Calculated properties

Crystal; Symmetry; Case; Theory; Remark; Result; measured
Cs2NaBiCl6; Fm-3m; on the r2SCAN+rVV10 structure; mBJ; -; theoretical energy gap 4.83 eV; optical gap 3.42 eV (UV-vis absorption)
hcp magnesium; -; -; HSE06+D3; the same as without the splitting, since it has no polar mode; highest zone-centre mode frequency (LO/TO splitting included) 292 cm^-1; -